DFT results

compound; symmetry; system; theory; remark; result; observed
Ru; Fm-3m; -; GGA-PBE; -; "density of states within about 0.2 eV of the Fermi level 1.116 states/eV per atom; mean Fermi velocity 6.648 10⁵ m/s; shear modulus (Hill average) 179.5 GPa; Young's modulus (Hill average) 450.9 GPa; elastic constant C11 464.8 GPa; elastic constant C12 229.1 GPa"; Ru (hcp, P63/mmc): shear modulus 173 GPa, Young's modulus 432 GPa
SiPbN2F2; Cmmm, no. 65; -; GGA-PBE; doubtful; density of states within about 0.2 eV of the Fermi level 0.754 states/eV per atom; -
Sr2MnReO6; Fm-3m, no. 225; -; GGA-PBEsol; doubtful; "density of states within about 0.2 eV of the Fermi level 0.355 states/eV per atom; spin polarisation near the Fermi level -13.13 %; largest spin moment on one atom 2.857 μB"; -
Sr2TiNbO6; P4/mmm, no. 123; -3% biaxial strain in the (001) plane; r²SCAN; -; density of states within about 0.2 eV of the Fermi level 0.193 states/eV per atom; -
Mn6GaSnC2; P4/mmm, no. 123; -; GGA-PBEsol; -; "density of states within about 0.2 eV of the Fermi level 0.768 states/eV per atom; spin polarisation near the Fermi level -42.01 %; largest spin moment on one atom 1.229 μB"; -
MoAl2; P4/mmm, no. 123; +1.5% biaxial strain in the (001) plane, other dimensions held; DFT-LDA; -; "density of states within about 0.2 eV of the Fermi level 0.516 states/eV per atom; mean Fermi velocity 4.008 10⁵ m/s"; -
TiSSe; P3m1, no. 156; -; optB88-vdW; -; "density of states within about 0.2 eV of the Fermi level 0.200 states/eV per atom; mean Fermi velocity 3.251 10⁵ m/s"; -
TiW3; Ama2, no. 40; -; PBE+SOC; -; density of states within about 0.2 eV of the Fermi level 0.879 states/eV per atom; -
ScMn2AlAs; I4mm, no. 107; -; GGA-PBEsol; -; "density of states within about 0.2 eV of the Fermi level 0.654 states/eV per atom; spin polarisation near the Fermi level -3.89 %; largest spin moment on one atom 2.092 μB"; -
Sn3Si7; I-4m2, no. 119; +0.75% uniaxial strain along [001]; optB88-vdW; -; density of states within about 0.2 eV of the Fermi level 0.125 states/eV per atom; -
Hf2ZrTi2N5; Imm2; -0.8% biaxial strain in the (100) plane; DFT-LDA; -; "density of states within about 0.2 eV of the Fermi level 0.355 states/eV per atom; energy relative to the unstrained cell 2.548 meV/atom; mean in-plane stress, positive in tension -5.006 GPa"; -
TaWN2; Pmm2, no. 25; +3% biaxial strain in the (100) plane; r²SCAN; -; "density of states within about 0.2 eV of the Fermi level 0.403 states/eV per atom; mean Fermi velocity 4.814 10⁵ m/s"; -
CoCu; P63/mmc, no. 194; +0.5% biaxial strain in the (0001) plane; revTPSS; -; "density of states within about 0.2 eV of the Fermi level 0.730 states/eV per atom; mean Fermi velocity 4.032 10⁵ m/s; spin polarisation near the Fermi level -56.19 %; largest spin moment on one atom 1.609 μB"; -
SnZrWSe6; P3m1, no. 156; at 2 GPa; SCAN; -; density of states within about 0.2 eV of the Fermi level 0.212 states/eV per atom; -
AgHg; P213; -; rev-vdW-DF2; -; density of states within about 0.2 eV of the Fermi level 0.274 states/eV per atom; -
Co3Ni4Cu3; P3m1, no. 156; -3% biaxial strain in the (0001) plane, other dimensions held; GGA-PBEsol; -; "density of states within about 0.2 eV of the Fermi level 0.885 states/eV per atom; spin polarisation near the Fermi level -55.13 %; largest spin moment on one atom 1.647 μB; energy relative to the unstrained cell 33.73 meV/atom; mean in-plane stress, positive in tension -18.39 GPa"; -
double perovskite Sr2CuWO6; -; -; DFT-LDA; -; "density of states within about 0.2 eV of the Fermi level 0.164 states/eV per atom; spin polarisation near the Fermi level 19.69 %; largest spin moment on one atom 0.433 μB"; ordered moment 0.57 μB (for Cu, 3 K, high-flux neutron powder diffraction)
SnSTe; R3m, no. 160; -; r2SCAN+D3(BJ); -; "density of states within about 0.2 eV of the Fermi level 0.623 states/eV per atom; mean Fermi velocity 6.037 10⁵ m/s"; -
Pr2CuO4; I4/mmm, no. 139; -3% uniaxial strain along [100], other dimensions held; GGA-PBEsol; doubtful: the cells may be in different spin or electronic states, so their differences needn't come from the stated change; density of states within about 0.2 eV of the Fermi level 1.727 states/eV per atom; -
MoGeSi; Cmcm, no. 63; -2% biaxial strain in the (010) plane; DFT-LDA; -; density of states within about 0.2 eV of the Fermi level 0.171 states/eV per atom; -
BaSb2; P21/m, no. 11; +3% biaxial strain in the (001) plane; r²SCAN; -; "density of states within about 0.2 eV of the Fermi level 0.124 states/eV per atom; energy relative to the unstrained cell 11.49 meV/atom; mean in-plane stress, positive in tension 1.651 GPa"; -
CuPt-ordered Ga2AsSb; -; +0.8% biaxial strain in the (11-20) plane; GGA-PBEsol; -; "density of states within about 0.2 eV of the Fermi level 0.028 states/eV per atom; energy relative to the unstrained cell 1.108 meV/atom; mean in-plane stress, positive in tension 0.969 GPa"; -
CdSnSTe; R3m, no. 160; -; GGA-PBE; doubtful; density of states within about 0.2 eV of the Fermi level 0.083 states/eV per atom; -
PdPb2; I4/mcm, no. 140; +1.5% biaxial strain in the (001) plane; GGA-PBE; -; "density of states within about 0.2 eV of the Fermi level 0.531 states/eV per atom; energy relative to the unstrained cell 3.390 meV/atom; mean in-plane stress, positive in tension 1.518 GPa"; -